compound; space group; system; method; remark; result; measured
Pd2InSb; P4/mmm; -; PBEsol; doubtful; density of states within about 0.2 eV of the Fermi level 0.410 states/eV per atom; -
antifluorite Li2S; -; (001)-plane biaxial strain: +2%; PBEsol; -; "lowest optical phonon at the zone centre (negative if imaginary) 314.6 cm⁻¹; mean electronic relative permittivity 3.943; long-wavelength refractive index (mean over directions) 1.986; birefringence (extraordinary less ordinary index) -0.006"; -
SiC; Amm2; +3% biaxial strain in the (001) plane, other dimensions held; PBEsol; without LO-TO splitting; highest zone-center phonon 837 cm-1; unstrained SiC (3C (zinc blende), F-43m): highest zone-centre phonon 797.5 cm⁻¹ (292 K, FTIR reflectance)
CSi11; Pmm2; -; r2SCAN; -; volume 18 Å³/atom; -
MgZn3O4; P3m1; -3% uniaxial strain along [0001], other dimensions held; PBE; -; "energy relative to the unstrained cell 6.802 meV/atom; uniaxial stress, positive in tension -5.519 GPa"; -
ordered Sc0.5In0.5N; R-3m; -; LDA; -; formation energy -1.2 eV/atom; -
RbYTiO4; I4mm; -; PBEsol; doubtful; hole mass (harmonic mean over directions) 3.621 m_e; -
WNbS3Se; Cm; -; GFN1-xTB (tight binding); -; "density of states within about 0.4 eV of the Fermi level 0.554 states/eV per atom; shear modulus (Hill average) 21.04 GPa; Young's modulus (Hill average) 56.57 GPa; Poisson's ratio (Hill average) 0.344"; -
HfZr3O8; C2/m; -; SevenNet-l3i5 (machine-learned potential); -; formation energy -3.4 eV/atom; -
Cs2PdC2; P-3m1; -; PBE; -; "shear modulus (Hill average) 11.47 GPa; Young's modulus (Hill average) 30.31 GPa; elastic constant C11 29.71 GPa; elastic constant C12 15.57 GPa; elastic constant C13 8.82 GPa"; -
ordered Mg0.5Hg0.5Te; R3m; -; r2SCAN; -; "density 5.758 g/cm³; mean distance to the nearest neighbour 2.812 Å; lattice constant a 4.624 Å; lattice constant c 22.43 Å; mean distance from the Te site to its 4 nearest neighbours 2.823 Å"; -
ordered In0.25Ga0.75Sb; P-4m2; -; SCAN; doubtful: the cell isn't fully relaxed; volume 30 Å³/atom; -
BiI3; C2/m; -; PET-OMat-S+D3(BJ) (machine-learned potential); -; volume 42 Å³/atom; BiI3 (R-3): volume 42.23 Å³/atom (diffraction)
Mo3Si; Pm-3n; on the lattice of Cr3Si; SCAN; -; density of states within about 0.2 eV of the Fermi level 0.329 states/eV per atom; -
Ga4TeSe2S; P3m1; -; r2SCAN+D3(BJ); -; hole mass (harmonic mean over directions) 0.281 m_e; -
tetragonal SrZrO3; I4/mcm; +1.6% uniaxial strain along [001]; GLLB-SC; -; theoretical smallest direct gap 6.726 eV; -
Ga4PAs2Sb; Amm2; -; GFN1-xTB (tight binding); -; lowest optical phonon at the zone centre (negative if imaginary) 26.26 cm⁻¹; -
SnWO5; Pm; (001) biaxial strain, ε_∥ = +1%, ε_⊥ = 0; PBE; -; hole mass (harmonic mean over directions) 2.166 m_e; -
K2AgLuCl6; Fm-3m; at 1 GPa; PBE+D3; -; volume 28 Å³/atom; -
luzonite-type In0.75Ga0.25As; P-43m; (001) biaxial strain, ε_∥ = +3%, ε_⊥ = 0; HSE06; doubtful: the step to a band edge, which was taken from another method's bands, may not hold here; theoretical band gap 0.0 eV; unstrained In0.75Ga0.25As (alloy, F-43m): band gap 0.57 eV (12 K, band-to-band photoluminescence peak)
VB; Fm-3m; -; RPBE; -; volume 10 Å³/atom; VB (Cmcm): volume 9.16 Å³/atom (295 K, diffraction)
fluorite CdF2; Fm-3m; -; PBE; -; electron effective mass 0.38 m_e; electron mass 0.4 m_e
Sb2Se2Te; R3m; (0001)-plane biaxial strain: +1%; PBE+D3(BJ); without LO-TO splitting; highest zone-center phonon 187 cm-1; -
SrFe2P4O14; P-1; +1.5% biaxial strain in the (001) plane; PBEsol; not the ground state; "longest distance from Fe to its first shell of neighbours 2.133 Å; strain normal to the (001) plane -1.237 %"; -
Cs2K2Mn3O5; P-1; -; PBE+U; -; magnetic moment 0.0 μB/atom; -
CoCu3; Cmmm; -; LAK; -; "density of states within about 0.2 eV of the Fermi level 0.364 states/eV per atom; mean Fermi velocity 5.833 10⁵ m/s; spin polarisation near the Fermi level -28.56 %; largest spin moment on one atom 2.013 μB"; -
PtPd2NiSi2; P-4m2; -1.5% biaxial strain in the (100) plane; r2SCAN; -; density of states within about 0.2 eV of the Fermi level 0.437 states/eV per atom; -
WNbCrN3; R32; -; BLYP; -; magnetic moment 0.3 μB/atom; -
PbSi2CGe2; P3m1; -; PBE; -; formation energy 0.3 eV/atom; -
NiAs-type PtSn; P63/mmc; -; r2SCAN; -; lowest optical phonon at the zone centre (negative if imaginary) 74.21 cm⁻¹; -
Pt6GeSi2; P-6; uniaxially strained by +1% along [0001]; r2SCAN; -; "lattice constant a 6.511 Å; lattice constant c 3.653 Å; density 16.09 g/cm³; mean distance to the nearest neighbour 2.449 Å; shortest distance from Ge to its first shell of neighbours 2.412 Å; longest distance from Ge to its first shell of neighbours 2.412 Å"; -
ScVBr6; P-31m; -; PBE; -; "density of states within about 0.2 eV of the Fermi level 0.745 states/eV per atom; spin polarisation near the Fermi level 100 %; largest spin moment on one atom 1.770 μB"; -